Task: estimate the r2SCAN+rVV10 result for As₂O₃ (P2₁).
Answer: shear modulus 14 GPa and elastic modulus 34 GPa
When As2O3 (amorphous) is measured, the shear modulus is 4.5 GPa and the Young's modulus is 11.9 GPa.

Q: What does r2SCAN give for Ta₂O₃(TeO₃)₂ (P2₁/c)?
A: The shear modulus is 36 GPa and the elastic modulus is 89 GPa.

Q: What does r2SCAN give for Li4AgF5 (C2/m)?
A: The shear modulus is 27 GPa and the elastic modulus is 71 GPa.

Q: What does r2SCAN give for Cd₃Al₂Se₆ (R3)?
A: The shear modulus is 16 GPa and the elastic modulus is 42 GPa.

Q: What does r2SCAN+U give for Dy₃CoO₆ (Cmc2₁)?
A: The shear modulus is 58 GPa and the elastic modulus is 155 GPa.

Task: estimate the r2SCAN+U result for Magnéli phase V₄O₇.
Answer: shear modulus 92.3 GPa and elastic modulus 243 GPa

Task: estimate the r2SCAN result for Hg₄SiS₆ (Cc).
Answer: shear modulus 18 GPa and elastic modulus 46 GPa

Task: estimate the r2SCAN result for orthorhombic LaVO₃.
Answer: shear modulus 73.3 GPa and elastic modulus 194 GPa

Q: What does r2SCAN give for HfTiO₄ (P2₁2₁2)?
A: The shear modulus is 90 GPa and the elastic modulus is 238 GPa.

Q: What does r2SCAN give for Ba5Y3Se8 (R-3m)?
A: The shear modulus is 30 GPa and the elastic modulus is 77 GPa.

Q: What does r2SCAN give for NiSb3 (Im-3)?
A: The shear modulus is 39 GPa and the elastic modulus is 101 GPa.

Task: estimate the r2SCAN result for Li₄TaO₄ (I4/m).
Answer: shear modulus 43 GPa and elastic modulus 111 GPa

Q: What does r2SCAN give for Ti4O3N (Pm-3m)?
A: The shear modulus is 109 GPa and the elastic modulus is 282 GPa.

Q: What does r2SCAN give for ScMg2Al (Pmmm)?
A: The shear modulus is 34 GPa and the elastic modulus is 86 GPa.

Q: What does r2SCAN+U give for Mn₂SiO₄ olivine?
A: The shear modulus is 53 GPa and the elastic modulus is 140 GPa.
In the lab, it shows a shear modulus of 54.6 GPa (ultrasonic resonance).

Q: What does r2SCAN+rVV10 give for In₂GeTe (I4̄2d)?
A: The shear modulus is 21 GPa and the elastic modulus is 54 GPa.

Task: estimate the r2SCAN+rVV10 result for ScInTe2 (R-3m).
Answer: shear modulus 24 GPa and elastic modulus 60 GPa

Task: estimate the PBEsol result for Fe5Co3 (Im-3m).
Answer: shear modulus 114 GPa and elastic modulus 291 GPa

Task: estimate the r2SCAN result for G-phase Ta₆Fe₁₆Si₇ (Fm3̄m).
Answer: shear modulus 98 GPa and elastic modulus 252 GPa

Q: What does r2SCAN give for Nb₃Co₂Si (Fd3̄m)?
A: The shear modulus is 61 GPa and the elastic modulus is 166 GPa.

Q: What does r2SCAN give for CaRhZn3 (P4/nmm)?
A: The shear modulus is 17 GPa and the elastic modulus is 48 GPa.

Task: estimate the r2SCAN result for rock-salt NaF (Fm-3m).
Answer: shear modulus 35 GPa and elastic modulus 87 GPa
Experiment gives NaF (Fm-3m) a shear modulus of 30.7 GPa and a Young's modulus of 76 GPa.

Q: What does r2SCAN+rVV10 give for TeBr (C2/m)?
A: The shear modulus is 10 GPa and the elastic modulus is 26 GPa.

Task: estimate the r2SCAN+U+rVV10 result for Cu2MoO5 (C2/m).
Answer: shear modulus 20 GPa and elastic modulus 54 GPa

Task: estimate the r2SCAN result for GdY₃V₄O₁₆ (C222).
Answer: shear modulus 52 GPa and elastic modulus 138 GPa

Task: estimate the r2SCAN result for Mg₅TeS₄ (I4/mmm).
Answer: shear modulus 48 GPa and elastic modulus 117 GPa

Task: estimate the r2SCAN result for CaFe2O4-type NaTi₂O₄.
Answer: shear modulus 88 GPa and elastic modulus 222 GPa

Q: What does r2SCAN give for Nb₂S (C2/m)?
A: The shear modulus is 62 GPa and the elastic modulus is 161 GPa.

Q: What does PBEsol give for CoIn2 (Fm-3m)?
A: The shear modulus is 41 GPa and the elastic modulus is 109 GPa.

Task: estimate the r2SCAN result for Ti3C2N (P-3m1).
Answer: shear modulus 212 GPa and elastic modulus 506 GPa

Task: estimate the r2SCAN result for Hf5TaOs4 (P4/mmm).
Answer: shear modulus 113 GPa and elastic modulus 288 GPa

Task: estimate the r2SCAN result for C15 CaIr₂.
Answer: shear modulus 73 GPa and elastic modulus 193 GPa